- orthorhombic MnCo (#51): r2SCAN meta-GGA V/N 10.1 A^3/atom
- monoclinic K3EuBi2S6 (#12): r2SCAN meta-GGA V/N 27.3 A^3/atom
- Rb3I2Cl (Cmcm): r²SCAN+rVV10 V/N 43.8 A^3/atom
- tetragonal Ba2As (#139): GAM V/N 41.4 A^3/atom; vs measured: volume 38.07 Å³/atom (diffraction)
- tetragonal Ti2CuPb (#123): AM05 V/N 16.7 A^3/atom
- Mo7Al (Cmmm): HSE06 hybrid DFT V/N 15.3 A^3/atom
- monoclinic CaMg5Se6 (#12), biaxial ε_∥ = -1%, (100) plane: r²SCAN+rVV10 V/N 20.9 A^3/atom
- tetragonal Ta3W2Ni (#123): r2SCAN meta-GGA V/N 16.0 A^3/atom